[r²SCAN] titanium monoaluminide [P4/nmm]: volume = 16 Å³ per atom
[PET-MAD-S 1.6+D3(BJ) (machine-learned potential)] elemental sulfur [P3₁21]: volume = 25 Å³ per atom; vs experiment: S (Fddd): volume 25.76 Å³/atom (298 K, diffraction)
[LDA] antiperovskite Sc₃InN: volume = 17 Å³ per atom; vs experiment: volume 17.60 Å³/atom (diffraction)
[MACE-MPA-0 (machine-learned potential)] TiCoGe [P-62m]: volume = 14 Å³ per atom
[MACE-MPA-0 (machine-learned potential)] Y₃LuO₆ [Cm]: volume = 14 Å³ per atom
[GGA-PBEsol] ThHf₃Pd₁₂ [P-3m1]: volume = 16 Å³ per atom
[MACE-MPA-0+D3(BJ) (machine-learned potential)] Hf₃Zr₃Si₂O₁₆ [F222]: volume = 11 Å³ per atom
[rigid-ion Morse (force field)] GeSi₂O₆ [C2]: volume = 14 Å³ per atom